DFT results

Compound  Space group  System  Functional  Remark  Result  observed
Ba2O6PbTi  No. 225  -  PBE0  -  computed minimum direct energy gap 3.399 eV  -
Al6Co2CuNiPt2  No. 25  -  DFT-PBEsol  -  electronic density of states near the Fermi level (within about 0.4 eV) 0.377 states/eV per atom  -
GeSn  No. 186  -  DFT (LDA)  -  atomic volume 27.2 A^3/atom  -
stishovite (silica)  No. 136  uniaxial strain ε = +1.5% along [100]  HSE06@PBE  -  computed minimum direct energy gap 7.447 eV  unstrained SiO2 (P42/mnm): optical gap = 8.75 eV (single crystal, 290 K, optical absorption threshold)
BrClIn2  No. 38  -  DFT-PBEsol  -  ΔEf -0.78 eV atom⁻¹  -
VPd2Pb  Fm-3m  -  DFT-PBE  not the ground state  spin polarization near the Fermi level 55.26 %  -
Ge3Ti5  No. 193  (0001)-plane biaxial strain: +2%  DFT-PBEsol  -  strain component in the direction normal to (0001) -0.737 %  -
CIn2KP  No. 99  -  DFT (LDA)  doubtful: it relaxed to a cell whose proportions differ from the given one's by over 8%; without LO-TO splitting  maximum zone-center phonon frequency (no LO-TO splitting) 461 cm⁻¹  -
Co3NiSi8  R-3m  -2% uniaxial strain along [1-100]  DFT (LDA)  -  electronic density of states near the Fermi level (within about 0.4 eV) 0.257 states/eV per atom; elastic strain energy 3.418 meV per atom; stress along the uniaxial loading direction (positive for tension) -4.519 GPa  -
Al2As3Ga4P3  No. 156  -  SevenNet-l3i5 (machine-learned potential)  -  bulk modulus B 67 GPa  -
RuGe  P63/mmc  started as NiAs type  DFT-PBEsol  -  electronic density of states near the Fermi level (within about 0.2 eV) 0.584 states/eV per atom; structural energy difference relative to the P213 form 181.5 meV per atom  -
C2TiV  No. 166  under +3.38% shear between [1-100] and [0001]  MS2  -  electronic density of states near the Fermi level (within about 0.2 eV) 0.408 states/eV per atom; ⟨vF⟩ 4.230 10⁵ m/s  -
gallium telluride (GaTe)  -  sheet  hybrid DFT (HSE06)  -  E_vac − E_CBM 3.45 eV  -
Mo2S3Se  No. 31  -  PET-MAD-S 1.6+D3(BJ) (machine-learned potential)  -  atomic volume 18.5 A^3/atom  -
AlGaN3Sc  No. 107  uniaxial strain ε = +3% along [110]  DFT-PBE  -  lattice parameter a 3.117 angstrom; unit-cell parameter c 12.60 angstrom; calculated density 4.985 g/cc; average nearest-neighbor distance 2.027 angstrom; shortest Sc nearest-neighbour distance 2.165 angstrom; maximum first-shell Sc–neighbour separation r_max 2.244 angstrom  -
CdO2Sn  No. 99  -  vdW-DF2  -  ΔEf -1.28 eV atom⁻¹  -